DFT results

triclinic RbAg<sub>2</sub>NbS<sub>4</sub> in P1, No. 1 was studied in r2SCAN+rVV10, where its formation energy from the elements equals -0.83 eV atom⁻¹.
Within r2SCAN, RuSi2P4 in P1 is found to have a volumetric mass density of 4.09 g/cc and a cohesive energy per atom of 4.61 eV atom⁻¹.
Within r2SCAN, tetragonal RbKSrWO<sub>5</sub> in P4/nmm, No. 129 is found to have a formation energy from the elements of -2.46 eV atom⁻¹.
Within HSE06, tetragonal LiMnAs in P4/nmm, No. 129 is found to have a formation energy from the elements of -0.74 eV atom⁻¹.
Within r2SCAN+U, CrMoO3F3 in R3 is found to have a bulk modulus K of 32 GPa.
tetragonal Sc<sub>2</sub>CoSb<sub>4</sub> in P-4m2, No. 115 was studied in PBE, where its formation energy from the elements equals -0.52 eV atom⁻¹.
Measurements on Zn2(PO4)(OH) (P-1) find a volume of 10.82 Å³/atom (diffraction). Zn2(PO4)(OH) in P-1 was studied in r2SCAN+rVV10, where its atomic volume equals 10.6 Å³/atom.
Within DD-r2SCANH with spin-orbit coupling, orthorhombic Ba(BrO<sub>3</sub>)<sub>2</sub> in Fdd2, No. 43 is found to have an excess of the smallest direct bandgap over the fundamental bandgap at the DD-r2SCANH level of 0.16 eV.
Within r2SCAN, monoclinic Li<sub>2</sub>TcO<sub>3</sub> in C2/c, No. 15 is found to have a volumetric mass density of 4.97 g/cc, an energy above the lowest-energy combination of other phases of -65 meV/atom and a cohesive energy per atom of 4.99 eV atom⁻¹.
Within r2SCAN, NaSrCuC4 in Cm is found to have an electronic part of the relative permittivity at the r²SCAN level of 4.26.
Within PBE, KInS2 in I-42d is found to have a formation energy from the elements of -0.93 eV atom⁻¹.
Within r2SCAN, orthorhombic CeUNi<sub>2</sub>Al in Cmmm, No. 65 is found to have a formation energy from the elements of -0.32 eV atom⁻¹.
hexagonal NdMg<sub>6</sub>Pt<sub>3</sub> in P-6m2, No. 187 was studied in r2SCAN, where its formation energy from the elements equals -0.62 eV atom⁻¹.
Within HSE06, orthorhombic TiNF in Pbcm, No. 57 is found to have a calculated E<sub>g</sub> of 2.10 eV.
cubic La<sub>3</sub>Au<sub>3</sub>Bi<sub>4</sub> in I-43d, No. 220 was studied in HSE06, where its calculated E<sub>g</sub> equals 0.73 eV.
tetragonal LuThBi in I4/mmm, No. 139 was studied in r2SCAN+rVV10 (remark: the magnetic order is undecided), where its largest local moment equals 0.21 μB, its magnetic polarization J equals 0.00 T, its magnitude of the spin polarisation of the Fermi-level density of states equals 0.0 % and its energy gain of the FM state over the most stable alternative spin configuration equals -3 meV per magnetic atom.
triclinic Ba<sub>4</sub>Fe<sub>5</sub>O<sub>11</sub> in P1, No. 1 was studied in r2SCAN+U, where its formation energy from the elements equals -2.19 eV atom⁻¹.
orthorhombic Na<sub>2</sub>UO<sub>4</sub> in Cmmm, No. 65 was studied in r2SCAN, where its modulus of rigidity (G) equals 28 GPa and its E-modulus equals 69 GPa.
Within r2SCAN, ZrIr2Sn2Sb in P3m1 is found to have a volumetric mass density of 10.83 g/cc, an energy above the lowest-energy combination of other phases of 26 meV/atom, a cohesive energy per atom of 5.51 eV atom⁻¹ and a density of states at the Fermi level of 0.23 per eV per atom.
When SnTe (Fm-3m) is measured, the formation enthalpy is -60.7 kJ/mol (298 K). rock-salt SnTe in Fm-3m was studied in r2SCAN+rVV10, where its formation energy from the elements equals -0.28 eV atom⁻¹.
orthorhombic TlTaB<sub>2</sub>O<sub>6</sub> in Pna2<sub>1</sub>, No. 33 was studied in r2SCAN, where its formation energy from the elements equals -2.56 eV atom⁻¹.
BiCl3 in P21/m was studied in DD-r2SCANH with spin-orbit coupling, where its excess of the smallest direct bandgap over the fundamental bandgap at the DD-r2SCANH level equals 0.20 eV.
When NaMnTe2 (P3m1) is measured, the density is 4.068 g/cm³ (single crystal, X-ray density, single-crystal X-ray diffraction). Within r2SCAN, trigonal NaMnTe<sub>2</sub> in P-3m1, No. 164 is found to have a volumetric mass density of 5.10 g/cc, an energy above the lowest-energy combination of other phases of 33 meV/atom, a cohesive energy per atom of 2.93 eV atom⁻¹ and a density of states at the Fermi level of 0.54 per eV per atom.
Within r2SCAN+U, monoclinic MoSeO<sub>5</sub> in Cm, No. 8 is found to have a volumetric mass density of 3.60 g/cc.
Within r2SCAN, rhombohedral RbPbO<sub>2</sub> in R-3m, No. 166 is found to have a largest local moment of 0.10 μB, a magnetic polarization J of 0.04 T, a magnitude of the spin polarisation of the Fermi-level density of states of 29 % and an energy gain of the FM state over the most stable alternative spin configuration of 1 meV per magnetic atom.
orthorhombic CsInBr<sub>4</sub> in Ama2, No. 40 was studied in r2SCAN+rVV10, where its atomic volume equals 37.3 Å³/atom.
Within r2SCAN, CsAsBr6 in R-3 is found to have a magnetization M of 0.00 μB/atom.
As measured, NiSi (Pnma) has a band gap of 0 eV (metallic, no gap). Within r2SCAN+rVV10, orthorhombic NiSi in Pmmn, No. 59 is found to have a calculated E<sub>g</sub> of 0.00 eV.
monoclinic Na<sub>2</sub>GeO<sub>2</sub>Te in P2<sub>1</sub>, No. 4 was studied in r2SCAN, where its formation energy from the elements equals -1.47 eV atom⁻¹.
tetragonal TiCr<sub>2</sub>H<sub>6</sub> in I4/mmm, No. 139 (no spin) was studied in r2SCAN, where its formation energy from the elements equals -0.07 eV atom⁻¹.
orthorhombic LaBO<sub>3</sub> in P2<sub>1</sub>2<sub>1</sub>2<sub>1</sub>, No. 19 was studied in PBE, where its formation energy from the elements equals -3.01 eV atom⁻¹.
Within BEEF-vdW against the same mixture, La4CNTeCl3 in R3m (compare: mixture) is found to have a ΔE vs. competing-phase mixture (BEEF-vdW) of 295 meV/atom.